Calculated properties

## Mo4As3P [Pm]
r2SCAN results
cell volume per atom: 15.8 Å3/atom

## Al5Ti4 [I4/mmm]
PBEsol results
cell volume per atom: 15.8 Å3/atom

## TaHf2C2N [P3m1]
MACE-MPA-0 (machine-learned potential) results
cell volume per atom: 11.8 Å3/atom

## SnGeSeTe [R3m]
PBEsol results
cell volume per atom: 26.4 Å3/atom

## Pt2CoCr [P4/mmm]
PET-OMat-S (machine-learned potential) results
cell volume per atom: 13.7 Å3/atom
observed: volume 13.66 Å³/atom (diffraction)

## Pb3Cu2Ti3 [P-62m]
PET-OMat-S (machine-learned potential) results
cell volume per atom: 19.2 Å3/atom

## BaCu2O2 [I41/amd]
PBEsol+D3(BJ) results
cell volume per atom: 15.5 Å3/atom
observed: volume 16.48 Å³/atom (diffraction)

## BiSc3N [R-3m]
PBEsol results
cell volume per atom: 17.6 Å3/atom

## h-ditungsten trinitride
vdW-DF3-opt2 results
cell volume per atom: 11.2 Å3/atom

## Ag4Zn5 [I4/mmm]
r2SCAN results
cell volume per atom: 15.4 Å3/atom

## AlZnLa [Imm2]
r2SCAN results
cell volume per atom: 23.0 Å3/atom

## plutonium oxyfluoride [P4/nmm]
SevenNet-l3i5 (machine-learned potential) results
cell volume per atom: 15.1 Å3/atom

## calcium orthovanadate [R-3m]
SevenNet-l3i5 (machine-learned potential) results
cell volume per atom: 13.4 Å3/atom

## ScGeSe [P4/nmm]
PET-OMat-S (machine-learned potential) results
cell volume per atom: 19.7 Å3/atom

## Bi2SbTe [R-3m]
LDA results
remark: doubtful: it relaxed to a cell whose proportions differ from the given one's by over 8%
cell volume per atom: 31.4 Å3/atom

## ZIS [P-42m]
r2SCAN results
cell volume per atom: 24.0 Å3/atom
observed: ZnIn2S4 (R3m): volume 22.65 Å³/atom (diffraction)

## Mg3S2Se [Immm]
HSE06 results
cell volume per atom: 18.5 Å3/atom

## Co4RhNiAl6 [Imm2]
HISS results
remark: doubtful
cell volume per atom: 12.2 Å3/atom

## PdKH [Cmcm]
HSE06 results
cell volume per atom: 23.0 Å3/atom

## In4GeS3 [Pmmn]
PET-OMat-S (machine-learned potential) results
remark: doubtful: it relaxed to a cell whose proportions differ from the given one's by over 8%
cell volume per atom: 27.5 Å3/atom

## Zn2Ba4N2SbAs [Pm]
HSE06 results
cell volume per atom: 27.5 Å3/atom

## Cd2ZnPt3Y2 [Cm]
PET-MAD-S 1.6 (machine-learned potential) results
cell volume per atom: 20.1 Å3/atom

## In2EuO4 [C2/m]
PBEsol results
cell volume per atom: 15.3 Å3/atom

## gallium(II) sulfide [C2/m]
PET-OMat-S+D3(BJ) (machine-learned potential) results
cell volume per atom: 21.6 Å3/atom
observed: GaS (P63/mmc): volume 21.57 Å³/atom (diffraction)